First-principles data

[SCAN] Pd2In3 (P-3m1, #164): V/N = 20 Å³ per atom
[r²SCAN] ordered Cd0.4Hg0.4Zn0.2Te (Imm2, #44): V/N = 34 Å³ per atom
[HSE06] Zr2CAs (R3m, #160): V/N = 16 Å³ per atom
[r2SCAN+D3(BJ)-ATM] Li2NbSbO6 (R-3, #148): V/N = 10 Å³ per atom
[PBEsol] Ca2AuN (R3m): V/N = 19 Å³ per atom [expt.: Ca2AuN (Cmcm): volume 19.89 Å³/atom (diffraction)]
[r²SCAN] RbZnBi (P-6m2, #187): V/N = 36 Å³ per atom
[r2SCAN+rVV10] Ti2MoAl2 (Amm2, #38): V/N = 16 Å³ per atom
[r²SCAN] L12 TiCo3 (Pm-3m, #221), -2.4% biaxial strain in the (111) plane (remark: doubtful): V/N = 11 Å³ per atom [expt.: unstrained TiCo3 (Pm-3m): volume 11.80 Å³/atom (diffraction)]
[vdW-DF2] cubic AlN (F-43m, #216), at 8 GPa: V/N = 11 Å³ per atom [expt.: AlN (P63mc) at ambient pressure: volume 10.43 Å³/atom (diffraction)]
[r²SCAN] CoCrN2 (P6_3mc, #186): V/N = 8 Å³ per atom
[MACE-MPA-0 (machine-learned potential)] ordered Ga0.25Sc0.25In0.5N (Cm, #8): V/N = 12 Å³ per atom
[PET-MAD-S 1.6 (machine-learned potential)] Hf2Si (I4/mcm, #140): V/N = 19 Å³ per atom
[HSE06] ordered Mg0.25Zn0.75Se0.25Te0.5S0.25 (Pm, #6): V/N = 26 Å³ per atom
[HSE06] LiS (P-6m2, #187): V/N = 17 Å³ per atom
[r²SCAN] NbMo3CN3 (P3m1, #156): V/N = 10 Å³ per atom
[r²SCAN] Be2Mg2OTe3 (P-4m2, #115): V/N = 22 Å³ per atom
[PBEsol] perovskite KZnF3, +3% biaxial strain in the (001) plane: V/N = 14 Å³ per atom [expt.: unstrained KZnF3 (Pm-3m): volume 13.29 Å³/atom (diffraction)]
[BEEF-vdW] LaNi4Si (Cmmm, #65): V/N = 15 Å³ per atom
[PET-OMAD-S (machine-learned potential)] Cd4S3Te (R3m): V/N = 27 Å³ per atom
[r²SCAN] zinc-blende CdTe (F-43m, #216), +1.5% uniaxial strain along [110]: V/N = 35 Å³ per atom [expt.: unstrained CdTe (F-43m): volume 34.01 Å³/atom (diffraction)]
[r²SCAN] V2Cu3Pd3 (C222, #21) (remark: not the ground state): V/N = 13 Å³ per atom
[PBEsol] SrPbTi2O6 (Pmm2): V/N = 12 Å³ per atom
[r2SCAN+D3(BJ)-ATM] Zn3SSe2 (P3m1, #156): V/N = 21 Å³ per atom
[PBEsol] Cs2RbKF4 (P2/m): V/N = 23 Å³ per atom
[non-SCC DFTB (tight binding)] SiO2 (C222_1, #20), +3% uniaxial strain along [001]: V/N = 14 Å³ per atom [expt.: unstrained SiO2 (C2221): volume 15.08 Å³/atom (diffraction)]
[PBEsol] TaTe4 (P4/mcc, #124): V/N = 29 Å³ per atom [expt.: TaTe4 (P4cc): volume 28.89 Å³/atom (diffraction)]
[HSE12s+SOC] LiAgO2 (Pmna, #53): V/N = 11 Å³ per atom
[rev-vdW-DF2] La2AgAl7 (P-4m2, #115): V/N = 21 Å³ per atom
[r2SCAN+SOC] PtPd2 (Cmcm, #63), -4.5% uniaxial strain along [001]: V/N = 15 Å³ per atom
[r2SCAN+SOC] LaCoP (I4_1md, #109), -0.8% biaxial strain in the (001) plane: V/N = 19 Å³ per atom
[r²SCAN] SrCaAu2Zn (Imm2), +1% uniaxial strain along [001]: V/N = 25 Å³ per atom
[SevenNet-l3i5 (machine-learned potential)] KGaO2 (P6_3/mmc, #194): V/N = 13 Å³ per atom [expt.: KGaO2 (Pbca): volume 15.07 Å³/atom (diffraction)]